Crystal; Symmetry; Case; measured; Method; Remark; Result
hexagonal zinc(II) selenide; -; -; volume 22.39 Å³/atom (diffraction); r2SCAN meta-GGA; -; volume 23 Å³ per atom
Ta2VCN2; P3m1; -; -; MS2; -; computed band gap 0.0 eV
bromargyrite (silver(I) bromide); -; -; AgBr (phase not stated): smallest direct gap 4.44 eV (4.2 K, exciton peak plus binding energy, optical absorption); HSE03; -; computed smallest direct gap 3.755 eV
elpasolite Cs2NaYF6; Fm-3m; -; -; vdW-DF-cx; -; bulk modulus 32 GPa
CsCl-type nickel monoaluminide; -; +1.5% (111) biaxial strain, out-of-plane dimension fixed; -; DFT-LDA; -; "density of states within about 0.2 eV of the Fermi level 0.407 states/eV per atom; mean Fermi velocity 7.101 10⁵ m/s; energy relative to the unstrained cell 7.359 meV/atom; mean in-plane stress, positive in tension 6.548 GPa"
rhombohedral Y2GaAlO6; R3, no. 146; -; -; GGA-PBEsol; -; "density 5.812 g/cm³; mean distance to the nearest neighbour 1.967 Å; lattice constant a 5.333 Å; lattice constant c 12.89 Å; mean distance from the Y site to its 6 nearest neighbours 2.345 Å"
hexagonal WMoS4; P-6m2, no. 187; -; -; PBE+D3(BJ); -; formation energy -1.0 eV per atom
monoclinic PtPdNi2Si4; Pm, no. 6; -; -; DFT-LDA; -; density of states within about 0.2 eV of the Fermi level 0.251 states/eV per atom
rhombohedral Cs4HfZrI12; R-3m, no. 166; biaxially strained by -1% in the (10-10) plane; -; PET-OMat-S (machine-learned potential); -; volume 48 Å³ per atom
monoclinic KLaPdO3; C2/m, no. 12; +1.6% (010) biaxial strain, out-of-plane dimension fixed; -; GGA-PBE; doubtful; mean electron effective mass 0.45 electron masses
CdZnIn4O8; F-43m; -; -; SevenNet-0 (machine-learned potential); -; formation energy -1.5 eV per atom
GeSc2Sb2Te7; P3m1; -; -; DFT-LDA; -; formation energy -0.6 eV per atom
ZrPtSe2Te2; -; isolated sheet; -; HSE06 hybrid DFT; -; computed smallest direct gap 1.160 eV
cubic Cd3ZnS4; P-43m, no. 215; applied [001]–[110] shear of +3%; -; GGA-PBEsol; doubtful; static dielectric constant 10
tetragonal PtCdC2; P4/nmm, no. 129; external pressure of 15 GPa; -; GGA-PBE; -; "lattice constant a 3.790 Å; density 10.99 g/cm³; mean distance to the nearest neighbour 1.752 Å; change in volume -9.613 %"
tetragonal GeWO5; I4mm, no. 107; -; -; GGA-PBEsol; -; "lattice constant a 5.056 Å; lattice constant c 8.825 Å; density 4.952 g/cm³; mean distance to the nearest neighbour 1.807 Å"
tetragonal Co2PtCuAl2; P-4m2, no. 115; -; -; GGA-PBEsol; -; formation energy 0.1 eV per atom
W2Mo2S7Se; P3m1; -; -; SevenNet-l3i5 (machine-learned potential); doubtful: it includes the strain energy of another functional's geometry; formation energy -0.8 eV per atom
SrMnSO2; P4/mmm; -; -; PET-OMat-S (machine-learned potential); not the ground state; volume 16 Å³ per atom
trigonal WMoS3Te; P3m1, no. 156; -; -; DFT-LDA; -; hole mass (harmonic mean over directions) 0.761 m_e
semi-Heusler copper manganese antimonide; -; lattice fixed to that of MnPtSb; unstrained MnCuSb (cubic half-Heusler, F-43m): ordered moment 3.9 μB (for Mn); GGA-PBEsol; -; "elastic constant C12 47.11 GPa; elastic constant C44 37.56 GPa; largest spin moment on one atom 3.985 μB; Poisson's ratio (Hill average) 0.294; longitudinal speed of sound in a polycrystal 3.772 km/s; transverse speed of sound in a polycrystal 2.038 km/s"
Hf2ZrTiN4Br4; -; isolated sheet, in-plane εxx = εyy = +0.75%; -; r2SCAN meta-GGA; doubtful; ionization potential 6.7 eV
Sc2GaAlN4; P3m1; -; -; PET-OMAD-S+D3(BJ) (machine-learned potential); -; lowest optical phonon at the zone centre (negative if imaginary) 101.6 cm⁻¹
monoclinic soda ash; -; biaxially strained by +1.5% in the (001) plane; -; GGA-PBEsol; doubtful; hole mass (harmonic mean over directions) 3.247 m_e